DFT results

r2SCAN run on (0001)-oriented rhombohedral Hf6Al7 surface (R-3m, No. 166) finished: surface energy = 1.73 J/m2
the study of a defect (r2SCAN, against HSE06's band edges) run on c-indium oxide, substitutional Ni impurity at the In site finished: defect's formation energy in mid-gap, under the growth that favours it = 0.75 eV
r2SCAN run on tetragonal MnFeSn4 (I422, No. 97) finished: bulk modulus = 68 GPa
r2SCAN run on trigonal Rb24La7VSb16O48 (P-3m1, No. 164) finished: formation energy = -2.09 eV/atom
G₀W₀@r2SCAN, before the exciton run on BaSrZr2O6 (P4/mmm) finished: computed band gap by G0W0, before the exciton = 5.37 eV
RPBE run on cubic zinc chromite (ZnCr2O4) (Fd-3m, No. 227), (100) facet, slab: large finished: adsorption energy of NH3 by RPBE = -1.01 eV
r2SCAN+rVV10 run on (112)-oriented tetragonal LaPd2Al2 surface (P4/nmm, No. 129) finished: work function = 3.74 eV
r2SCAN run on Mg7Ga (P-6m2) finished: bulk modulus = 42 GPa
r2SCAN+rVV10 run on enargite Cu3AsS4 finished: volume = 17.9 Å³/atom [observed: volume = 18.46 Å³/atom (diffraction)]
r2SCAN run on (001)-oriented monoclinic Cs8Hg7NiH8F48 surface (Cm, No. 8), spin-restricted finished: surface energy = 0.19 J/m2
the study of a defect (r2SCAN+rVV10, against HSE06's band edges) run on Cd3Te2S (P3m1), Cl on S's site finished: defect's formation energy in mid-gap, under the growth that favours it = -0.03 eV, defect's formation energy in mid-gap on its cheapest site, under the growth that favours it = -0.03 eV
HSE06 with spin-orbit coupling where it matters, at 300 K run on cristobalite-like boron phosphate finished: density-of-states mass of the electrons in HSE06 = 0.56 mₑ
an optimally tuned hybrid (PBE-based) run on tetragonal Ag2AlBS4 (I-4, No. 82) finished: tuned share of exact exchange at short range = 29.3 %, spread of the Wannier function that it's tuned on = 2.15 Å²
an estimate of Ce³⁺'s light (PBEsol ΔSCF and a learned potential's force constants, scaled to measurement) run on CaAl2O4 (P21/m) finished: estimated energy of Ce³⁺'s 5d-4f emission = 3.04 eV
r2SCAN run on YPt2In (P63/mmc), (10-16) surface finished: surface energy = 1.32 J/m2
PBEsol run on NiAs-type scandium monotelluride finished: bulk modulus = 71 GPa